Task: estimate the HSE06 result for Mg₅Pd₃YZn₃ (No. 44).
Answer: calculated band gap 0.0 eV

Q: What does optB88-vdW give for H₄S₂SeTeY₄ (No. 12)?
A: The calculated band gap is 2.0 eV.

Task: estimate the HSE12 result for CrCuSe₂ (No. 160) (at p = 5 GPa).
Answer: calculated band gap 0.8 eV

In experiments on unstrained Bi2STe2 (R-3m), the band gap is 0.22 eV (polycrystal, from the Seebeck coefficient against temperature).
Q: What does evGW0@r²SCAN give for tetradymite (Bi₂STe₂) (+3.38% shear deformation between [11̄00] and [0001])?
A: The calculated band gap is 0.7 eV.

Q: What does HISS give for O₃PtSr (No. 74) (biaxial ε_∥ = -2%, (100) plane)?
A: The calculated band gap is 2.1 eV.

Q: What does HSE06 give for Ca2TaO3 (C2/m) (remark: doubtful: a missing or small moment may come from starting with too little spin, or none)?
A: The calculated band gap is 0.0 eV.

Q: What does GW (G₀W₀@r²SCAN) give for Rb2KIrO6 (Fm-3m)?
A: The calculated band gap is 2.0 eV.

Task: estimate the LDA (VWN) result for Br₂FTl₃ (No. 71).
Answer: calculated band gap 1.6 eV

Q: What does DD-RSH-CAM give for Al₂BaGa₂O₈Sr (No. 147) (biaxially strained by +1% in the (0001) plane, cell otherwise fixed)?
A: The calculated band gap is 7.4 eV.

As measured, unstrained CuInS2 (chalcopyrite, I-42d) has a band gap of 1.5 eV.
Q: What does PBEsol give for CuAu-type CuInS₂ (biaxially strained by +3% in the (100) plane, cell otherwise fixed)?
A: The calculated band gap is 0.0 eV.

Q: What does r2SCAN give for In3Ga3As4Sb2 (P3m1)?
A: The calculated band gap is 0.0 eV.

Q: What does HSE06 give for Mg₂N₂Sr (No. 164) (-0.75% axial strain in the [11̄00] direction)?
A: The calculated band gap is 2.9 eV.